First-principles data

ZrB12 (zirconium dodecaboride) in Fm-3m, no. 225, biaxially strained by +2.4% in the (111) plane, cell otherwise fixed by CHGNet 0.3.0 (machine-learned potential) (remark: without LO-TO splitting) → highest-frequency Γ mode without LO–TO splitting 910 1/cm [experimental value: unstrained ZrB12 (Fm-3m): highest zone-centre phonon = 1090 cm⁻¹ (single crystal, polarised Raman scattering)]
Pd2SSe in P-4m2, no. 115 by LAK → computed bandgap 0.0 eV
Au7PdNi in P-31m, no. 162 by EAM (force field) (remark: without LO-TO splitting) → highest-frequency Γ mode without LO–TO splitting 172 1/cm
PtAgNi8La4Sb6 in I-42m, no. 121 by BEEF-vdW (remark: doubtful: it includes the strain energy of another functional's geometry) → ΔEf -0.6 eV/atom
L12 Pd3Ti by HISS → c44 114.5 GPa, ν (Hill average) 0.308, longitudinal wave velocity of the polycrystalline aggregate 5.559 km s⁻¹, vt (polycrystal) 2.926 km s⁻¹, θD^el 398.7 K
Ga2CoFe5 in Pbam, no. 55 by BEEF-vdW → density of states within about 0.4 eV of the Fermi energy 0.688 states/eV per atom, spin polarization near EF -62.44 %, maximum local spin moment 2.427 μ_B
Mg2SiO4 (magnesium orthosilicate) in P-3m1, no. 164, -2.25% [1-100] uniaxial strain, lateral dimensions fixed by DFT (r2SCAN) → average nearest-neighbor distance ⟨dNN⟩ 1.757 Å, shortest O nearest-neighbour distance 1.613 Å, first-shell O bond distance (max.) 1.653 Å
CrV2TiN4 in Cmmm, no. 65 by DFT (PBEsol) (remark: doubtful) → density of states within about 0.4 eV of the Fermi energy 0.770 states/eV per atom, spin polarization near EF -4.29 %, maximum local spin moment 1.697 μ_B, total-energy difference E − E(ordered P2/m) 9.180 meV per atom
Hf4ZrN4 in I4/m by r2SCAN+SOC → density of states within about 0.2 eV of the Fermi energy 0.404 states/eV per atom
Al4CuIr2 in R-3m, no. 166, +1% equibiaxial strain in (0001) by DFT (r2SCAN) → length of lattice vector a 4.254 Å, c 19.83 Å, mass per unit volume 8.911 g/cm³, average nearest-neighbor distance ⟨dNN⟩ 2.509 Å, shortest Ir nearest-neighbour distance 2.496 Å, first-shell Ir bond distance (max.) 2.895 Å
CO2 (carbon dioxide) in P42/mnm, no. 136, under 1 GPa pressure by rVV10 → volume 13 A^3/atom [experimental value: CO2 (Pa-3) at ambient pressure: volume = 14.82 Å³/atom (150 K, diffraction)]
low-temperature orthorhombic NiLa2O4 by DFT (PBEsol) → density of states within about 0.4 eV of the Fermi energy 0.270 states/eV per atom, spin polarization near EF -42.60 %, maximum local spin moment 0.430 μ_B [experimental value: ordered moment = 1.7 μB (for Ni, roughly, by neutron diffraction)]
BiHBrI in P3m1 by SevenNet-0+D3(BJ) (machine-learned potential) → volume 25 A^3/atom
ZnPb2CdO4 in Imm2, no. 44 by hybrid DFT (HSE06) (remark: doubtful: it relaxed to a cell whose proportions differ from the given one's by over 8%) → volume 21 A^3/atom
Cd2AgCu3Si2S8 in C2, no. 5 by hybrid DFT (HSE06) → mass per unit volume 4.313 g/cm³, average nearest-neighbor distance ⟨dNN⟩ 2.249 Å, length of lattice vector a 7.793 Å, b 10.59 Å, c 7.801 Å, β (conventional cell) 90.01 deg
NpNi2Ge2 in P4/mmm, +0.5% uniaxial strain along [001] by DFT-LDA → density of states within about 0.4 eV of the Fermi energy 1.892 states/eV per atom, maximum local spin moment 3.391 μ_B
MoW3N4 in Fmm2, no. 42 by DFT (PBEsol) → ΔEf -0.4 eV/atom
ZrHf3N4 in Pm-3m, no. 221 by DFT (r2SCAN) → ΔEf -2.0 eV/atom
FeSnPb in Ima2, no spin by HISS → density of states within about 0.4 eV of the Fermi energy 0.265 states/eV per atom, relative energy vs. the run started from ferromagnetic order 2326 meV per Fe atom
Pt3WTi2 in P3m1, no. 156, under 6 GPa pressure by DFT (PBEsol) → spin polarization near EF -0.35 %, maximum local spin moment 0.190 μ_B
Co3Zr2Y in P4/mmm, no. 123 by EV93 (remark: doubtful) → net spin moment 0.4 μB/atom
InAl5As3P3 in P3m1 by DFT-LDA → computed bandgap 0.5 eV
Zn2Hg2MgTe5 in C2221, no. 20 by hybrid DFT (HSE06) → total-energy difference E − E(ordered I-4m2) 0.081 meV per atom
Sc2GaAl2N5 in I-4m2 by PET-OMat-S+D3(BJ) (machine-learned potential) → ΔEf -1.4 eV/atom